Simulation summary

DFT-r2SCAN predicts that tin telluride (Sn2Te3) (space group R-3m) has a shear modulus of 6 GPa and a Young's modulus of 17 GPa.
DFT-r2SCAN gives the Zr-Ni-Sn compound Zr5Ni6Sn5 (space group I-4m2) a density of 8.01 g/cm³, an energy above competing phases of 41 meV/atom, a cohesive energy of 5.21 eV/atom and a states at Fermi level of 0.28 per eV per atom.
DFT-r2SCAN gives cesium tantalum tungsten antimonide (CsTa14W20Sb4) (space group P4/mmm) a density of 15.28 g/cm³, an energy above competing phases of 93 meV/atom, a cohesive energy of 7.29 eV/atom and a states at Fermi level of 0.58 per eV per atom.
DFT-r2SCAN gives strontium yttrium scandium oxide (Sr3YScO6) (space group R-3c) a shear modulus of 60 GPa and a Young's modulus of 151 GPa.
r2SCAN+rVV10 predicts that Cs2WO(O2)F4 (space group P-1) has a bulk modulus of 28 GPa.
DFT-r2SCAN predicts that the (21-30) surface of Hf5Si3B (space group P63/mcm) has a surface energy of 2.15 J/m².
r2SCAN+rVV10 predicts that 2H-LiTaS2 has a shear modulus of 65 GPa and a Young's modulus of 158 GPa.
DFT-r2SCAN predicts that the Ni-Ru-Al compound NiRu4Al5 (space group P4/m) has a volume of 13.0 Å³ per atom.
DFT-r2SCAN predicts that CaB5O7F3 (space group Cmc21) has an electronic permittivity by r2SCAN of 2.36.
DFT-r2SCAN predicts that β-Li3PO4 (space group Pmn21) has a bulk modulus of 77 GPa.
DFT-r2SCAN predicts that Mn3Ir3Pd2 (space group P4mm) has a largest atomic moment of 3.86 μB, a magnetisation of 0.00 T, a size of the spin polarisation at Fermi level of 0.00 % and a lead of parallel spins over the best other order of -246.6 meV per magnetic atom.
r2SCAN+rVV10 gives the (110) facet of lithium indium hafnium sulfide (LiInHfS4) (space group P4122) an ionization potential of 6.34 eV.
r2SCAN+rVV10 gives strontium aluminum silicide (Sr2AlSi) (space group R3m) a volume of 32.7 Å³ per atom.
DFT-r2SCAN predicts that K4Na4Mg7CdH24 (space group C2/m) has an energy of formation of -0.28 eV per atom.
DFT-HSE06 gives La2Ti3O9 (space group P-3c1) a calculated least direct gap of 3.65 eV.
r2SCAN+rVV10 predicts that the (001) Ag2CdSnSe3S surface (space group Cm) (remark: may be polar) has a surface energy of 0.88 J/m².
DFT-r2SCAN gives the (112) facet of rubidium magnesium tin oxide (Rb2MgSnO4) (space group I-4) a surface energy of 0.74 J/m².
r2SCAN+rVV10 predicts that strontium pyroniobate (space group P41212) has a volume of 13.7 Å³ per atom. In the lab, Sr2Nb2O7 (Cmc21) shows a volume of 13.58 Å³/atom (diffraction).
DFT-r2SCAN predicts that the (110) surface of RhZnAl2 (space group Cmme) has a surface energy of 0.85 J/m².
r2SCAN+rVV10 gives Cs2Mg2(NH2)Br5 (space group Amm2) a hole self-trapping energy of 0.97 eV and a depth of the self-trapped hole's level of 2.30 eV.
DFT-r2SCAN gives NaTiO(PO4) (space group P21/c) a bulk modulus of 97 GPa.
DFT-r2SCAN predicts that the (331) facet of Sc-Ta-Fe compound ScTaFe2 (space group Fm-3m) has a work function of 3.70 eV.
the study of adsorption in HSE06 (starting from r2SCAN's structures) gives the (010) facet of zinc molybdenum nitride (Zn3MoN4) (space group Pmn21) (slab: large) an adsorption energy of H by HSE06 of 0.09 eV.
DFT-r2SCAN predicts that Ba2FeWO6 double perovskite (space group Fm-3m) has an energy of formation of -2.66 eV per atom.